Simulation summary

## BeZnS2 (space group P-4m2)
DFT-LDA results
volume per atom: 16.1 Å^3/atom

## Be (space group P63/mmc)
r²SCAN+D4 results
volume per atom: 7.9 Å^3/atom
experiment: volume 8.11 Å³/atom (diffraction)

## hcp Cd (space group P63/mmc)
GGA-PBEsol results
volume per atom: 21.3 Å^3/atom
experiment: volume 21.59 Å³/atom (diffraction)

## CaCl2 (calcium dichloride) (space group Fm-3m)
GGA-PBE results
volume per atom: 25.2 Å^3/atom
experiment: CaCl2 (Pnnm): volume 28.09 Å³/atom (diffraction)

## B2 ruthenium monoaluminide
GGA-PBE results
volume per atom: 13.7 Å^3/atom
experiment: volume 13.39 Å³/atom (diffraction)

## intermetallic WRe (space group Pm-3m)
PET-OMAD-S (machine-learned potential) results
volume per atom: 15.2 Å^3/atom

## silver subfluoride (Ag2F)
r2SCAN meta-GGA results
volume per atom: 14.8 Å^3/atom
experiment: volume 14.56 Å³/atom (diffraction)

## wurtzite zinc telluride
bond-order (force field) results
volume per atom: 27.4 Å^3/atom
experiment: volume 27.59 Å³/atom (diffraction)

## cubic aluminium arsenide, +1.6% biaxial strain in the (111) plane
PBE+D3 results
volume per atom: 23.7 Å^3/atom
experiment: unstrained AlAs (F-43m): volume 22.67 Å³/atom (diffraction)

## face-centered cubic platinum, at 10 GPa
PET-OMAD-S (machine-learned potential) results
volume per atom: 14.5 Å^3/atom
experiment: Pt (Fm-3m) at ambient pressure: volume 15.08 Å³/atom (diffraction)

## Heusler LuNi2Sn (space group Fm-3m)
GGA-PBEsol results
volume per atom: 15.7 Å^3/atom
experiment: volume 15.97 Å³/atom (diffraction)

## 2H-carborundum (space group P63mc)
MACE-MPA-0 (machine-learned potential) results
volume per atom: 10.6 Å^3/atom
experiment: volume 10.34 Å³/atom (diffraction)

## ordered Mg0.5Zn0.5O (space group P3m1), +1.5% biaxial strain in the (0001) plane
MACE-MPA-0 (machine-learned potential) results
volume per atom: 12.4 Å^3/atom

## fcc metallic silver
r2SCAN meta-GGA results
volume per atom: 17.3 Å^3/atom
experiment: volume 17.05 Å³/atom (293 K, diffraction)

## LaRu2Ge2 (space group I4/mmm)
GGA-PBEsol results
volume per atom: 18.3 Å^3/atom

## intermetallic PtCu3 (space group Pmmm)
GGA-PBEsol results
volume per atom: 12.4 Å^3/atom